DFT results

| Crystal | Space group | Case | Theory | Remark | Result | measured |
|---|---|---|---|---|---|---|
| VTe2 | P-3m1 | - | DFT (LDA) | - | N(E) within ~0.2 eV of E_F 0.844 states/eV per atom; mean Fermi speed 3.039 10⁵ m/s; highest spin magnetic moment among all atomic sites 0.002 μ_B; spin polarisation in the vicinity of the Fermi level 5.08 % | - |
| ScNi5 | P6/mmm | - | DFT-PBEsol | - | N(E) within ~0.2 eV of E_F 1.052 states/eV per atom; spin polarisation in the vicinity of the Fermi level -16.88 %; highest spin magnetic moment among all atomic sites 0.311 μ_B | - |
| MnFe4Pt3 | Pmm2 | - | DFT (r2SCAN) | not the ground state | N(E) within ~0.2 eV of E_F 0.697 states/eV per atom; spin polarisation in the vicinity of the Fermi level -54.55 %; highest spin magnetic moment among all atomic sites 3.568 μ_B | - |
| TaTi | P4/nmm | under biaxial strain of -1.5% in the (100) plane | BEEF-vdW | - | N(E) within ~0.2 eV of E_F 1.925 states/eV per atom; mean Fermi speed 3.192 10⁵ m/s; energy relative to the unstrained structure 4.138 meV atom⁻¹; mean in-plane normal stress in the tension-positive convention -2.120 GPa | - |
| TiWMoCo | Imm2 | - | SOGGA11 | - | N(E) within ~0.2 eV of E_F 1.112 states/eV per atom; mean Fermi speed 2.926 10⁵ m/s; spin polarisation in the vicinity of the Fermi level 6.01 %; highest spin magnetic moment among all atomic sites 0.858 μ_B | - |
| Mn3Au4In | I4/mmm | - | mBEEF | not the ground state | N(E) within ~0.2 eV of E_F 0.377 states/eV per atom; spin polarisation in the vicinity of the Fermi level -29.29 %; highest spin magnetic moment among all atomic sites 4.227 μ_B | - |
| BaPdSiGe2 | I4mm | under biaxial strain of +2.25% in the (001) plane | r2SCAN+rVV10 | - | N(E) within ~0.2 eV of E_F 0.378 states/eV per atom | - |
| Sc4RhCo2Hg | R-3m | under biaxial strain of +1.2% in the (0001) plane | HSE12 | - | N(E) within ~0.2 eV of E_F 0.283 states/eV per atom; spin polarisation in the vicinity of the Fermi level 20.66 %; highest spin magnetic moment among all atomic sites 1.879 μ_B | - |
| WSe2 | R-3m | - | r2SCAN+rVV10 | - | N(E) within ~0.2 eV of E_F 0.389 states/eV per atom | - |
| Pt3Cu3Ga2 | Pmmm | cell parameters taken from Ag3Cu3Ga2 | DFT-PBEsol | - | N(E) within ~0.2 eV of E_F 0.271 states/eV per atom; G_VRH 51.83 GPa; Young's modulus (Voigt–Reuss–Hill average) 138.8 GPa; Poisson's ratio ν_H in the Hill approximation 0.339; longitudinal sound velocity v_l (polycrystalline) 3.999 km s⁻¹; speed of sound (shear waves, polycrystal) 1.973 km s⁻¹ | - |
| Ti5Al2C3 | R-3m | - | HISS | - | N(E) within ~0.2 eV of E_F 0.213 states/eV per atom | - |
| Ti2HfS4Se2 | Cm | at 2 GPa | DFT (LDA) | - | N(E) within ~0.2 eV of E_F 0.222 states/eV per atom | - |
| TiPt2S2Se4 | P3m1 | - | LDA+SOC | - | N(E) within ~0.2 eV of E_F 0.322 states/eV per atom | - |
| ordered Hf0.25Zr0.75N | C2/m | under uniaxial strain of +1.5% in the [100] direction, other dimensions fixed | DFT (r2SCAN) | - | N(E) within ~0.2 eV of E_F 0.311 states/eV per atom; energy relative to the unstrained structure 3.526 meV atom⁻¹; axial stress under uniaxial loading (tensile positive) 6.494 GPa | - |
| NiCu2 | Cmmm | - | AM05 | - | N(E) within ~0.2 eV of E_F 0.713 states/eV per atom | - |
| Ti2Cu3 | P4/nmm | +1.2% biaxial strain in the (001) plane | DFT-PBEsol | - | N(E) within ~0.2 eV of E_F 0.486 states/eV per atom; spin polarisation in the vicinity of the Fermi level -1.81 %; highest spin magnetic moment among all atomic sites 0.232 μ_B; energy relative to the unstrained structure 2.804 meV atom⁻¹; mean in-plane normal stress in the tension-positive convention 2.765 GPa | - |
| Fe5PtCoNi3 | P4mm | under biaxial strain of +0.8% in the (001) plane | DFT (r2SCAN) | - | N(E) within ~0.2 eV of E_F 0.648 states/eV per atom; spin polarisation in the vicinity of the Fermi level -63.13 %; highest spin magnetic moment among all atomic sites 3.184 μ_B | - |
| In2AlP3 | C2/m | +2.25% (001) biaxial strain, out-of-plane dimension fixed | DFT (r2SCAN) | - | N(E) within ~0.2 eV of E_F 0.307 states/eV per atom; energy relative to the unstrained structure 9.153 meV atom⁻¹; mean in-plane normal stress in the tension-positive convention 3.327 GPa | - |
| Zr3SSe3Te2 | P3m1 | - | DFT (LDA) | - | N(E) within ~0.2 eV of E_F 0.230 states/eV per atom | - |
| Sc2Ni6B | Fm-3m | - | v2-sregTM | doubtful: the average over energy may be far from the value at the Fermi level itself, and can even change the other way | N(E) within ~0.2 eV of E_F 0.702 states/eV per atom | - |
| Sr2TiNbO6 | I4/m | - | optPBE-vdW | - | N(E) within ~0.2 eV of E_F 0.233 states/eV per atom | - |
| In6Al2O | Fm-3m | - | DFT (r2SCAN) | - | N(E) within ~0.2 eV of E_F 0.423 states/eV per atom | - |
| Ag2Pb3 | P63/mmc | - | optB88-vdW | - | N(E) within ~0.2 eV of E_F 0.465 states/eV per atom | - |
| Sc2CuC2 | C2/m | - | DFT-PBEsol | - | N(E) within ~0.2 eV of E_F 0.478 states/eV per atom | - |
| IrNiCu3Al5 | Cm | - | MS-PBEl | - | N(E) within ~0.2 eV of E_F 0.306 states/eV per atom | - |
| Ti2CoPd2Si4 | P-3m1 | on the lattice of Ti2CoNi2Si4 | WC | - | N(E) within ~0.2 eV of E_F 0.543 states/eV per atom | - |
| CrMoO6 | P4/mmm | - | r2SCAN+rVV10 | - | N(E) within ~0.2 eV of E_F 0.455 states/eV per atom | - |
| NbPt | R-3m | - | vdW-DF-cx | - | N(E) within ~0.2 eV of E_F 0.791 states/eV per atom | - |
| UNi4Zn | F-43m | under biaxial strain of +2.4% in the (001) plane | r2SCAN-L | - | N(E) within ~0.2 eV of E_F 1.161 states/eV per atom; energy relative to the unstrained structure 10.19 meV atom⁻¹; mean in-plane normal stress in the tension-positive convention 4.781 GPa | - |
| MnGa4 | Im-3m | under biaxial strain of +1% in the (110) plane | hybrid DFT (HSE06) | not the ground state | N(E) within ~0.2 eV of E_F 0.239 states/eV per atom; spin polarisation in the vicinity of the Fermi level 58.76 %; highest spin magnetic moment among all atomic sites 1.662 μ_B | unstrained MnGa4 (cubic PtHg4 type, Im-3m): ordered moment 0.8 μB (for Mn, 1.5 K, neutron powder diffraction) |
| ScPdGa | P-62m | - | BEEF-vdW | - | N(E) within ~0.2 eV of E_F 0.645 states/eV per atom | - |
| Y6Ga2O | Fm-3m | - | LAK | - | N(E) within ~0.2 eV of E_F 0.966 states/eV per atom | - |